With LDA, we obtain for MoPt2-type CrNi$_2$ an average volume per atom of 10.2 A^3/atom. With r2SCAN, we obtain for monoclinic BeHgS$_2$ in Cm, monoclinic (+1.5% biaxial strain in the (001) plane) an average volume per atom of 19.7 A^3/atom. With LDA, we obtain for orthorhombic LaTi$_2$CoIr in Cmcm, orthorhombic a near-Fermi-level density of states (DOS, window half-width ≈ 0.4 eV) of 0.900 states/eV per atom. Calculations on rutile NbO$_2$ (at 2.5 GPa) with r2SCAN (remark: without LO-TO splitting) yield a top zone-centre optical mode of 674 cm^-1. With MACE-MPA-0 (machine-learned potential), we obtain for Lu2ScInO in P4/mmm a G$_{Hill}$ of 57.94 GPa, a Young's modulus E in the Hill approximation of 141.3 GPa, an elastic stiffness coefficient c$_{11}$ of 135.1 GPa, an elastic stiffness coefficient c$_{12}$ of 44.37 GPa, an elastic stiffness coefficient c$_{13}$ of 62.71 GPa and an elastic stiffness coefficient c$_{33}$ of 152.2 GPa. Calculations on cubic ScAgCd$_2$ in Fm$\bar{3}$m, cubic (on the lattice of ScAgZn2) with HSE03 yield a minimum optical phonon frequency ω$_{min}$ at the Γ point (imaginary modes negative) of 152.2 cm^-1. With r2SCAN, we obtain for cubic VNi$_5$ in F$\bar{4}$3m, cubic (on the lattice of ZrNi5) a near-Fermi-level density of states (DOS, window half-width ≈ 0.2 eV) of 0.914 states/eV per atom. Calculations on orthorhombic Ni$_2$As in Immm, orthorhombic with HSEsol yield a computed band gap E$_g$ of 0.00 eV. Calculations on rhombohedral Sb$_2$Te$_3$ in R$\bar{3}$m, rhombohedral with r²SCAN+D3(BJ) yield a computed band gap E$_g$ of 0.30 eV. In experiments on Sb2Te3 (R-3m), the band gap is 0.28 eV. Calculations on monoclinic ScSb$_3$STe$_5$ in Pm, monoclinic with LDA (remark: doubtful: it includes the strain energy of another functional's geometry) yield a heat of formation of -0.43 eV per atom. With LDA, we obtain for monoclinic MgGa$_2$S$_2$Te$_2$ in C2, monoclinic a heat of formation of -0.71 eV per atom. Calculations on w-BN in P6$_3$mc, hexagonal with HSE06 yield a computed band gap E$_g$ of 6.65 eV. In experiments on BN (phase not stated), the band gap is 6.4 eV (300 K, indirect). Calculations on NiAs-type IrSn (at 3 GPa) with optB86b-vdW yield an average volume per atom of 19.3 A^3/atom. In the lab, IrSn (P63/mmc) at ambient pressure shows a volume of 19.05 Å³/atom (diffraction). With HLE16, we obtain for monoclinic CsCl$_2$ in C2/m, monoclinic (on the lattice of CsBr2) a mean electronic dielectric constant ε$_∞$ of 2.408 and a long-wavelength refractive index n$_∞$ averaged over polarisation directions of 1.552. Calculations on cubic TiIrCoAl in F$\bar{4}$3m, cubic (at 8 GPa) with MS-PBEl yield a magnetic moment of 0.25 μB per atom. With r2SCAN, we obtain for Ta$_2$AlC MAX phase an average volume per atom of 14.3 A^3/atom. Calculations on gamma-GaSe in R3m with LDA (remark: doubtful: it includes the strain energy of another functional's geometry) yield a heat of formation of -0.55 eV per atom. In experiments on GaSe (phase not stated), the formation enthalpy is -146.4 kJ/mol, or -0.7587 eV/atom (298 K). With PBEsol, we obtain for tetragonal TaPt$_2$Cu in I4/mmm, tetragonal a near-Fermi-level density of states (DOS, window half-width ≈ 0.2 eV) of 0.381 states/eV per atom, a mean magnitude of the group velocity on the Fermi surface of 3.275 10⁵ m/s, a G$_{Hill}$ of 99.44 GPa, a Young's modulus E in the Hill approximation of 265.2 GPa, an elastic stiffness coefficient c$_{11}$ of 331.7 GPa and an elastic stiffness coefficient c$_{12}$ of 247.1 GPa. With LDA, we obtain for trigonal ordered Cd$_{0.5}$Hg$_{0.5}$Se$_{0.75}$Te$_{0.25}$ in P3m1, trigonal a minimum optical phonon frequency ω$_{min}$ at the Γ point (imaginary modes negative) of 19.52 cm^-1. With r²SCAN+SOC, we obtain for HfPtS2Se2 in P-3m1 a computed band gap E$_g$ of 0.53 eV. With HSE06, we obtain for AgPbAlTe3 in Cm a heat of formation of -0.39 eV per atom. With SOGGA11, we obtain for TiMo5 in C2/m a near-Fermi-level density of states (DOS, window half-width ≈ 0.2 eV) of 0.568 states/eV per atom. With GW (G0W0 from PBEsol), we obtain for delafossite CuInO$_2$ in R$\bar{3}$m, rhombohedral (-0.5% uniaxial strain along [0001]) a computed band gap E$_g$ of 1.48 eV. Calculations on Y6NbO12 in R-3 with PBEsol (remark: without LO-TO splitting) yield a top zone-centre optical mode of 724 cm^-1.